First-principles data

| crystal | symmetry | theory | result | experiment |
|---|---|---|---|---|
| Au₂PdY₃ | P4/mmm | r²SCAN | resistivity times mean free path along worst axis 13.2 ×10⁻¹⁶ Ω m² | - |
| Mg6Ga10Al | P-31m | r²SCAN | interband ε2 (3 eV) 7.9; interband ε2 (5 eV) 1.8 | - |
| Ag₂Rb₃F₆ | I4/mmm | r²SCAN | electrons per atom (filled shells, Rb 4p) 6.0; band centre from the Fermi level (filled shells, Rb 4p) -9.23 eV; electrons per atom (filled shells, Ag 4d) 9.6; band centre from the Fermi level (filled shells, Ag 4d) -2.35 eV; electrons per atom (filled shells, F 2p) 5.7; band centre from the Fermi level (filled shells, F 2p) -3.26 eV | - |
| Ca2RhCu3 | R-3m | r²SCAN | interband ε2 (0.5 eV) 40; interband ε2 (0.75 eV) 55; interband ε2 (1 eV) 37; interband ε2 (1.25 eV) 27; interband ε2 (1.5 eV) 26; interband ε2 (2 eV) 21 | - |
| Fe₆Ta₅Ti | Immm | r²SCAN | magnetisation 0.34 T; spin polarisation at Fermi level 64 % | - |
| UHo₂Tl₂Se₆ | C2/m | r2SCAN+rVV10 | formation energy -1.56 eV/atom | - |
| AlRb₃Se₃ | C2/m | r2SCAN+rVV10 shifted to the HSE06 gap | refractive index at long wavelengths 1.93; electronic permittivity 3.73; refractive index at 589 nm 2.00; birefringence at long wavelengths 0.052; birefringence at 589 nm 0.063; Abbe number 17 | - |
| Sc4ZrRh | C2/m | r²SCAN | magnetisation 0.017 T; spin polarisation at Fermi level 11 % | - |
| MnBaNa₂F₆ | R3 | HSE06 | sizes of the largest moments within atomic spheres (Mn) 4.29 μB | - |
| C₃H₁₀BF₄N | P2₁/m | HSE06 | computed band gap 10.04 eV | - |
| ScBa₂O₃F | P4/nmm | r²SCAN | energy above hull 0.0 meV/atom; cohesive energy 6.05 eV/atom; density 5.48 g/cm³ | - |
| NpHgNaCl₆ | P312 | r2SCAN+rVV10 | magnetisation 0.19 T | - |
| Ba6AuIn2N | P21/c | r²SCAN | volume 40.0 Å³/atom | - |
| W₂Cs₃Cl₉ | P6₃/mmc | r2SCAN+U+rVV10 | volume 29.0 Å³/atom | volume 28.83 Å³/atom (diffraction) |
| AlAgBr₃Cl | P1 | r2SCAN+rVV10 | electron effective mass 0.39 m_e | - |
| AlBa₂SbAs | P2₁/m | r2SCAN+rVV10 | mean Bader charge (Ba) 1.27 e; mean Bader charge (Al) 1.18 e; mean Bader charge (Sb) -1.79 e; mean Bader charge (As) -1.93 e | - |